* CuAlTe2 (I-42d): HSE06 hybrid DFT calculated smallest direct gap 1.950 eV [expt.: band gap = 2.06 eV]
* tetragonal YOCl, (001) biaxial strain, ε = -1.5%: GW (G₀W₀@PBEsol) calculated smallest direct gap 6.569 eV
* Si2C3 (No. 119), +3.6% shear deformation between [110] and [001]: GFN1-xTB (tight binding) calculated smallest direct gap 2.283 eV
* ordered W0.5Mo0.5Se0.75Te1.25 (No. 156): HSEsol calculated smallest direct gap 1.216 eV
* strontium titanium tin oxide Sr2TiSnO6 (No. 87): HSE06 hybrid DFT calculated smallest direct gap 4.545 eV
* ordered In0.5Ga0.25Al0.25N (No. 156): r2SCAN meta-GGA calculated smallest direct gap 0.740 eV
* CsLuC2O6 (C2/c): HSE06@PBE calculated smallest direct gap 6.739 eV
* ordered ZnSe0.75Te0.25 (No. 8), +3% uniaxial strain parallel to [010]: HSE06@PBE calculated smallest direct gap 1.691 eV
* Si (No. 217), +3.6% uniaxial strain parallel to [001]: PW91 calculated smallest direct gap 1.339 eV [expt.: unstrained Si (Fd-3m): smallest direct gap = 3.4 eV (300 K)]
* barium zirconium titanium oxide Ba3ZrTi2O9 (No. 25), (001) biaxial strain, ε = +2.4%: r2SCAN meta-GGA calculated smallest direct gap 2.813 eV
* ordered Ge0.25Si0.75 (No. 115): HSE06@PBE calculated smallest direct gap 1.212 eV
* PbMgSSe (No. 156): HSE03 calculated smallest direct gap 2.215 eV
* ordered HfGe0.5Si0.5O4 (No. 82): DFT (PBE) calculated smallest direct gap 4.701 eV
* Te3MoO12 (No. 148), (0001) biaxial strain, ε = -0.5%: HSE06@PBE calculated smallest direct gap 3.303 eV
* ordered PbZr0.5Ti0.5O3 (No. 87): DFT (PBE) calculated smallest direct gap 2.262 eV
* AlIn2P2Sb (No. 44), -1% uniaxial strain parallel to [001]: DFT (PBEsol) calculated smallest direct gap 0.330 eV